Calculated properties

| compound | space group | case | theory | remark | result | expt. |
|---|---|---|---|---|---|---|
| GaSe | - | freestanding sheet | MS2 | - | formation energy per atom -0.6 eV atom⁻¹ | - |
| AlCoNi | F-43m | - | SevenNet-l3i5 (machine-learned potential) | - | lowest Γ-point phonon frequency excluding acoustic modes (imaginary reported as negative) 214.4 cm-1 | - |
| zinc-blende CdO | - | - | GGA-PBE | - | atomic volume 17 A^3/atom | CdO (Fm-3m): volume 12.95 Å³/atom (diffraction) |
| Al3P2As | P3m1 | -1.5% uniaxial strain along [0001] | GW (G0W0@PBE) | - | theoretical VBM–CBM gap 2.0 eV | - |
| Mn5O8 | C2/m | - | RPBE | - | total magnetic moment per atom 0.1 μB per atom | - |
| CdSSeSn | - | freestanding sheet | GGA-PBE | - | electron affinity (EA) 3.7 eV | - |
| LiMnS2 | R-3m | (10-10) biaxial strain, ε = -0.75% | GGA-PBE | not the ground state | total magnetic moment per atom 1.0 μB per atom | - |
| ordered W0.5Mo0.5N | P3m1 | - | GGA-PBEsol | - | near-Fermi-level density of states (DOS, window half-width ≈ 0.2 eV) 0.355 states/eV per atom | - |
| As2S2Sc2Zr | Pmmm | (010) biaxial strain, ε = +3% | rSCAN | - | near-Fermi-level density of states (DOS, window half-width ≈ 0.2 eV) 0.380 states/eV per atom | - |
| fergusonite LaNbO4 | - | (001) biaxial strain, ε = +3% | GGA-PBEsol | - | E_strained − E_unstrained 8.053 meV atom⁻¹; mean in-plane normal stress in the tension-positive convention 2.457 GPa | - |
| F3LiMg | Pm-3m | - | WC | - | atomic volume 12 A^3/atom | - |
| NbP | I41md | - | r²SCAN | - | modulus of rigidity (Hill average) 114.5 GPa; VRH-averaged elastic modulus E 287.5 GPa; elastic stiffness coefficient c11 355.4 GPa; elastic stiffness coefficient c12 141.1 GPa; elastic stiffness coefficient c13 122.6 GPa; elastic stiffness coefficient c33 290.3 GPa | C11 350 GPa (tetragonal non-centrosymmetric, single crystal, 77 K, ultrasound pulse-echo), C33 270 GPa (tetragonal non-centrosymmetric, single crystal, 77 K, ultrasound pulse-echo) |